formula  space group  case  method  calculated energy gap [eV]  lab value
MoAsF  P-6m2  -  LDA  0.00  -
monoclinic ordered Ba0.5Sr0.5TiO3  No. 8  +3% (001) biaxial strain  PW91  2.33  Ba0.5Sr0.5TiO3 (alloy, Pm-3m): optical gap = 3.2 eV (film, spin-coated at 8000 rpm on Si, annealed at 850 C, Tauc plot from reflectance)
monoclinic GeSi2N4  No. 6  -  GLLB-SC  5.45  -
VSeTe  -  isolated sheet, under an in-plane biaxial strain of +1%  r2SCAN  0.44  -
diopside (calcium magnesium metasilicate)  -  +1.5% uniaxial deformation along [010]  revTPSS  5.00  -
TiPt3SSe7  Pm  +2.4% uniaxial strain along [010]  r2SCAN+rVV10  0.00  -
rhombohedral ordered Mg0.5Zn0.5GeO3  No. 146  -2.4% uniaxial deformation along [11-20]  PBEsol  3.02  -
trigonal BAl2N3  No. 156  -  PBEsol  2.96  -
Sc3Al2N5  C2/m  -3% biaxial strain in the (100) plane  PBEsol  0.21  -
monoclinic InGa3Al2P6  No. 6  +0.5% uniaxial deformation along [010]  WC  1.44  -
LaLuAl2O6  P-3m1  -  PBE0@PBE  5.97  -
orthorhombic BeIBr  No. 46  -  HSE06@PBE  5.50  -
Cd4Zn2S3Se3  P3m1  -0.75% biaxial strain in the (0001) plane  LDA  0.29  -
trigonal ordered MgS0.5Te0.5  No. 156  under biaxial strain of +2.4% in the (11-20) plane, other dimensions fixed  GW (G0W0@PBE)  2.46  -
GeBi2Te4  -  isolated sheet, under an in-plane biaxial strain of +1%  PBE  0.23  -
monoclinic NaMgAlSe3  No. 15  -  PBE0@PBE  2.81  -
Cs2ZrI6  Fm-3m  -  PBE0@PBE  3.68  -
monoclinic Ta5NbN3  No. 8  under biaxial strain of +2% in the (001) plane, other dimensions fixed  PBE  0.00  -
monoclinic ordered Mg0.5Hg1.5GeSe4  No. 5  -  HSE06@PBE  1.24  -
NaYAsBr  R3m  +2% biaxial strain in the (0001) plane  GW (G0W0@PBEsol)  3.01  -
orthorhombic tin(II) bromide  No. 62  -1.2% (001) biaxial strain  LDA  2.25  unstrained SnBr2 (Pnma): band gap = 3.5 eV (single crystal, 300 K, optical absorption)
IF3  Cmc21  +1.5% shear strain between [001] and [010]  rev-vdW-DF2  1.74  -
orthorhombic GeSc2SeTe3  No. 44  -  PBE0  1.42  -
trigonal SrCa2F6  No. 164  -  r2SCAN  7.82  -